DFT results

1. MgZnBe₂Te₄ (I4̄, #82): r2SCAN+rVV10 G-modulus 27 GPa, tensile modulus 69 GPa
2. Ti₂Os₃Si (Immm, #71): DFT-r2SCAN formation enthalpy -0.72 eV/atom
3. SrAl₂ThO₆ (Fm3̄m, #225): DFT-r2SCAN cell volume per atom 10.6 A^3/atom
4. Ba₂C₃ (Pnnm, #58), N at the C position (NC): the study of a defect (r2SCAN, against HSE06's band edges) defect formation energy for a midgap Fermi level, minimized over the allowed atomic chemical potentials -0.31 eV
5. PbTa₂S₄ (Pmc2₁, #26): DFT-r2SCAN G-modulus 41 GPa, tensile modulus 104 GPa
6. BaZrTeO₆ (P312, #149): DFT-r2SCAN cell volume per atom 16.2 A^3/atom
7. AlP (Pbam, #55): DFT-HSE06 calculated bandgap energy 1.82 eV [experiment: AlP (zincblende, F-43m): band gap = 2.42 eV (300 K, indirect)]
8. HgSe₆S₂ (P1, #1), no spin: r2SCAN+rVV10 calculated lowest direct bandgap 0.62 eV
9. Sr4PtBO3N (P4/nmm): DFT (LDA) formation enthalpy -2.27 eV/atom
10. Ba₂ZnSb₂ (Ibam, #72): DFT-HSE06 calculated lowest direct bandgap 0.99 eV, calculated band gap in the presence of spin-orbit coupling 0.57 eV
11. Fe₁₁O₁₂ (P1̄, #2): r2SCAN+U formation enthalpy -1.47 eV/atom
12. Sb₂O₅ (P2₁/c, #14): DFT-HSE06 cell volume per atom 12.3 A^3/atom [experiment: Sb2O5 (C2/c): volume = 11.37 Å³/atom (diffraction)]